Simulation summary

Task: estimate the r2SCAN+rVV10 result for NaCl-type thorium monoarsenide.
Answer: volume per atom 26.9 Å^3/atom
In the lab, it shows a volume of 26.62 Å³/atom (diffraction).

Task: estimate the r2SCAN result for Fe3Zn4 in I4/mmm.
Answer: formation energy per atom 0.04 eV atom⁻¹